Within r2SCAN meta-GGA, B2 ruthenium aluminide (Pm-3m) (at 12 GPa) is found to have a volume of 12.6 Å³/atom. In experiments on RuAl (Pm-3m) at ambient pressure, the volume is 13.39 Å³/atom (diffraction).
Within rev-vdW-DF2, trigonal TaWSTe3 (P3m1) (at 2 GPa) is found to have a change in volume of -4.367 %.